Within PBE, cubic Co in Fm-3m is found to have a volume of 10.9 Å³/atom. When Co (Fm-3m) is measured, the volume is 11.17 Å³/atom (diffraction).

Within PET-OMAD-S (machine-learned potential), ZnO(10-10) surface (t$_{film}$ = 11.2 Å) is found to have a surface energy of 0.99 J/m2.

orthorhombic TiNiSi$_{2}$ in Pmmn was studied in PBEsol, where its lattice constant a equals 3.843 Å, its lattice constant b equals 5.588 Å, its lattice constant c equals 4.844 Å, its density equals 5.194 g/cm³, its mean distance to the nearest neighbour equals 2.370 Å and its shortest distance between two atoms equals 2.294 Å.

Within revPBE, monoclinic InGaAlP$_{3}$ in Cm is found to have a calculated band gap of 1.58 eV.

Within PW91, monoclinic Pt$_{4}$Pd(100) surface in C2/m (t$_{film}$ = 4.0 Å) is found to have a work function of 5.56 eV.

orthorhombic WMoGeSi$_{3}$(010) surface in Amm2 (t$_{film}$ = 6.8 Å) was studied in AM05, where its work function equals 4.17 eV.

A neutral Al-on-Pd antisite in PdNiAl3 in P3m1 (30-atom cell) was studied in LDA, where its mean outward shift of the defect site's first shell of neighbours equals 0.039 Å and its largest shift of a host atom equals 0.152 Å.

Within HSEsol, rhombohedral PbCdSeTe(11-20) surface in R3m (t$_{film}$ = 6.4 Å) is found to have an ionization energy of 5.40 eV.

monoclinic Sn$_{2}$GeSSe$_{5}$ in Cm was studied in r2SCAN, where its hole mass (harmonic mean over directions) equals 0.821 m_e.

Within PET-OMat-S (machine-learned potential), rhombohedral ordered Mg$_{0.2}$Zn$_{0.8}$S in R3m is found to have an energy of formation of -0.93 eV/atom.

A neutral N interstitial in YSc3AlN5 in R3m (30-atom cell, from the pure elements) was studied in PBE, where its defect formation energy equals 2.83 eV.

A neutral S-on-Ge antisite in HfZrGe2S2 in P4mm (24-atom cell) was studied in PBE, where its density of states within about 0.4 eV of the Fermi level equals 0.272 states/eV per atom.

Within MACE-MPA-0+D3(BJ) (machine-learned potential), Hf3Zr3Si2O16 in F222 is found to have a shear modulus (Hill average) of 88.95 GPa, a Young's modulus (Hill average) of 237.7 GPa, a highest zone-centre vibration of the computed cell of 798.4 cm⁻¹, an energy of mixing from Zr3SiO8 and Hf3SiO8 in the P-43m structure of 2.868 meV/atom, a Poisson's ratio (Hill average) of 0.336 and a longitudinal speed of sound in a polycrystal of 7.037 km/s.

A neutral missing arsenic atom (v$_{\mathrm{As}}$) in hexagonal ordered NiAs$_{0.5}$Sb$_{0.5}$ in P-6m2 (vs. pure elements, 32 atoms/cell) was studied in WC (remark: doubtful: it includes the strain energy of another functional's geometry), where its defect formation energy equals 1.81 eV.

Neutral interstitial mercury (Hg$_{\mathrm{i}}$) in cubic BaHg in Pm-3m (32-atom host supercell) was studied in vdW-DF2, where its density of states within about 0.4 eV of the Fermi level equals 0.680 states/eV per atom.

A sheet of Sb2Se3 in Pnma (2 layers) was studied in PBE+D2, where its ionization energy equals 4.96 eV. In experiments on Sb2Se3 (orthorhombic, Pbnm setting, Pnma), the ionisation energy is 5.13 eV ((100) face, XPS valence band edge and secondary electron cut-off).